{"formula": "hcp Sc", "sg": "P63/mmc", "xc": "rVV10", "vL [km/s]": 5.73, "transverse sound speed cT [km/s]": 3.27, "Debye temp. [K]": 373, "measured": "longitudinal speed of sound = 5.57 km/s (polycrystal, transducer transit time), transverse speed of sound = 3.07 km/s, Debye temperature = 360 K (hcp)"}